First-principles data

Formula; Space group; System; Functional; Remark; Result; measured
Ba2GeSe4; Ama2; -; DFT (r2SCAN); -; static permittivity 11.2; -
MnAg2; P4/nmm; on the lattice of TiAg2; PBEsol+SOC; -; net moment 1.16 μB per atom; -
Rb2NaInBr4; P2/m; -; MACE-MPA-0 (machine-learned potential); -; bulk modulus 15 GPa; -
NbMo5PtAl; Pmm2; -; DFT (r2SCAN); -; density of states within about 0.2 eV of the Fermi level 0.850 states/eV per atom; -
BaRh2Ge2; I4/mmm; on the lattice of BaAg2Ge2; DFT (PBEsol); -; resistivity times mean free path, ρλ (along c) 17.98 10⁻¹⁶ Ω m²; -
ScKS2; R-3m; -; hybrid DFT (HSE06); -; calculated band gap 2.83 eV; -
TiIr; Cmcm; -; HISS; -; "density of states within about 0.2 eV of the Fermi level 0.242 states/eV per atom; energy relative to the Cmmm structure 15.64 meV/atom"; -
Cs4BaSr3Bi4; I-42m; +0.8% biaxial strain in the (001) plane; hybrid DFT (HSE06); -; strain normal to the (001) plane -0.712 %; -
ScIrGa5; P4/mmm; -; DFT (r2SCAN); -; density of states within about 0.2 eV of the Fermi level 0.278 states/eV per atom; -
TiVZn4; P4/mmm; -; DFT (PBEsol); without LO-TO splitting; top optical phonon 270 cm⁻¹; -
Nb11Os; Immm; at 12 GPa; HISS; -; volume 16.5 Å³ per atom; -
ordered Sn0.125Si0.875; P3m1; -2.4% uniaxial strain along [1-100]; DFT (r2SCAN); -; "lattice constant a 3.861 Å; lattice constant c 13.07 Å; density 3.055 g/cm³; mean distance to the nearest neighbour 2.374 Å; shortest distance from Si to its first shell of neighbours 2.346 Å; longest distance from Si to its first shell of neighbours 2.592 Å"; -
Lu2BiTe; R-3m; -; DFT (PBEsol); -; volume 27.6 Å³ per atom; -
ScIrSn; F-43m; -; rev-vdW-DF2; -; volume 21.3 Å³ per atom; -
CdHg3Zn4S8; P3m1; -; PET-OMat-S+D3(BJ) (machine-learned potential); -; energy of formation -0.56 eV per atom; -
TaPd2Al; P4/mmm; +2% biaxial strain in the (001) plane; DFT (LDA); -; volume 14.7 Å³ per atom; -
orthorhombic WB; -; -; DFT (r2SCAN); -; lowest optical phonon at the zone centre (negative if imaginary) 156.1 cm⁻¹; -
RbNa2SbO4; I-42m; +3% biaxial strain in the (001) plane, other dimensions held; DFT (PBEsol); without LO-TO splitting; top optical phonon 691 cm⁻¹; -
W2Si3C5; R3m; -; DFT (r2SCAN); -; volume 11.3 Å³ per atom; -
MgIn2SnO6; P-3m1; -; rVV10; -; volume 13.4 Å³ per atom; -
wurtzite GaP; -; -; hybrid DFT (HSE06); -; calculated band gap 2.21 eV; GaP (P63mc): band gap = 2.19 eV (nanostructure, film, 10 K, photoluminescence excitation)
NbTaCr; Imma; -; DFT (r2SCAN); -; volume 16.4 Å³ per atom; -
NiCuAl2; P3m1; -; hybrid DFT (HSE06); -; "elastic constant C13 75.55 GPa; elastic constant C33 228.4 GPa; elastic constant C44 49.67 GPa; Poisson's ratio (Hill average) 0.330; longitudinal speed of sound in a polycrystal 5.600 km/s; transverse speed of sound in a polycrystal 2.823 km/s"; -
InGa2PAs2; Imm2; -; PET-OMAD-S (machine-learned potential); -; "mean lattice thermal conductivity at 300 K 18.94 W/(m K); mean lattice thermal conductivity at 300 K with a single isotope of each element 19.10 W/(m K)"; -
InGaAl2Sb4; P3m1; -; DFT (r2SCAN); -; "lowest optical phonon at the zone centre (negative if imaginary) 33.48 cm⁻¹; mean lattice thermal conductivity at 300 K 16.55 W/(m K); lattice thermal conductivity across the c axis at 300 K 19.21 W/(m K); lattice thermal conductivity along the c axis at 300 K 11.24 W/(m K); mean lattice thermal conductivity at 300 K with a single isotope of each element 16.82 W/(m K)"; -
EuIr2Ge2; I4/mmm; -; DFT (PBEsol); -; net moment 1.37 μB per atom; -
InSb3Se2Te4; R3m; on the lattice of BiSb3Se2Te4; r2SCAN+D3(BJ); -; lowest optical phonon at the zone centre (negative if imaginary) 12.60 cm⁻¹; -
Li2ThPbSe4; P2/m; -; DFT (r2SCAN); -; mean electron mass 0.86 electron masses; -
Nb2CoAl8; P4/mmm; -; OFR2; -; volume 15.2 Å³ per atom; -
Ba3SrPd4Ag2; C2; -; DFT (PBEsol); -; calculated band gap 0.00 eV; -
VHg2; I4/mmm; -; HSEsol; -; "density of states within about 0.4 eV of the Fermi level 0.356 states/eV per atom; largest spin moment on one atom 1.259 μB"; -
BaMgAl3; F222; -; DFT (r2SCAN); -; "density of states within about 0.4 eV of the Fermi level 0.347 states/eV per atom; highest zone-centre vibration of the computed cell 318.1 cm⁻¹"; -